Computed values

## zinc-blende aluminum phosphide, (110)-oriented surface, 7.7 Å thick
r2SCAN results
ionization potential (IP): 6.1 eV

## trigonal Al2 Si2 Sr1 (P3̄m1, #164), (112̄0)-oriented surface, 8.4 Å thick
PBEsol results
ionization potential (IP): 3.7 eV

## Ga2 In4 S3 Se3, 2D sheet
PBE0@PBE results
ionization potential (IP): 6.9 eV

## monoclinic Bi1 Sb3 Se3 Te3 (Cm, #8), 2D sheet, layer number N = 1
LDA results
remark: doubtful
ionization potential (IP): 5.0 eV

## monoclinic Hf3 S8 Zr1 (C2/m, #12), 2D sheet, 2 ML
vdW-DF-cx results
ionization potential (IP): 6.3 eV

## rhombohedral S1 Te1 Zn2 (R3m, #160), (112̄0)-oriented surface, 4.1 Å thick
PBE results
ionization potential (IP): 5.8 eV

## ZnTe (zinc telluride), (110)-oriented surface, 8.7 Å thick
PBE results
ionization potential (IP): 5.2 eV
experiment: ionisation energy = 5.75 eV ((110) face)

## monoclinic In1 N2 Sc1 (C2/m, #12), (100)-oriented surface, 13.6 Å thick
LDA results
ionization potential (IP): 4.4 eV

## w-BN (P63mc), (11-20) surface, 6.4 Å film
HSE06@PBE results
ionization potential (IP): 7.4 eV

## S1 Se1 Zr1, 2D sheet
PBEsol results
remark: doubtful
ionization potential (IP): 5.8 eV

## scheelite-type lead tungstate (I4₁/a, #88), (001)-oriented surface, 12.3 Å thick
r²SCAN+SOC results
ionization potential (IP): 7.7 eV

## rhombohedral InGaZnO₄ (IGZO) (R3m, #160), (112̄0)-oriented surface, 8.3 Å thick
TPSS results
ionization potential (IP): 6.0 eV

## CuPt-ordered AlGaAs₂, (112̄0)-oriented surface, 6.0 Å thick
HSE06@PBE results
ionization potential (IP): 5.5 eV

## rutile tin dioxide (P4₂/mnm, #136), (001)-oriented surface, 6.4 Å thick
PBEsol results
ionization potential (IP): 6.9 eV
experiment: SnO2 (P42/mnm): ionisation energy = 8.6 eV

## trigonal As1 In2 Sb1 (P3m1, #156), (112̄0)-oriented surface, 4.4 Å thick
LDA results
ionization potential (IP): 5.3 eV

## tetragonal Cl1 I1 Na1 Rb1 (P4mm, #99), (110)-oriented surface, 6.5 Å thick
HSE06@PBE results
ionization potential (IP): 6.6 eV

## rock-salt PbSe (Fm-3m), (110) surface, 13.2 Å film
PBE results
ionization potential (IP): 4.7 eV

## orthorhombic Cd1 Mg1 Se5 Zn3 (Imm2, #44), (100)-oriented surface, 8.2 Å thick
PBEsol results
ionization potential (IP): 5.7 eV

## orthorhombic Ga1 In2 Sb3 (Imm2, #44), (100)-oriented surface, 9.0 Å thick
HSE06 results
ionization potential (IP): 4.9 eV

## KLuF4 (R-3m), (11-20) surface, 3.9 Å film
PBE results
ionization potential (IP): 7.3 eV

## zinc-blende CdS (F-43m), (110) surface, 10.3 Å film
PBE results
ionization potential (IP): 5.9 eV
experiment: CdS (phase not stated): ionisation energy = 6.7 eV (single crystal, (110) face, 1x1 surface)

## monoclinic Al1 As1 P1 Tl1 (Pm, #6), (010)-oriented surface, 10.4 Å thick
HSE06+D3(BJ) results
ionization potential (IP): 5.5 eV

## rhombohedral Pb1 Se1 Sn1 Te1 (R3m, #160), (112̄0)-oriented surface, 8.7 Å thick
r2SCAN results
ionization potential (IP): 4.7 eV

## Ge4 S1 Se3, Vac_Se⁰ defect (site 2 of 3) in a sheet, 32-atom simulation cell
PBE results
remark: doubtful: the k-points may have missed a band edge, or a crossing of bands
ionization potential (IP): 4.4 eV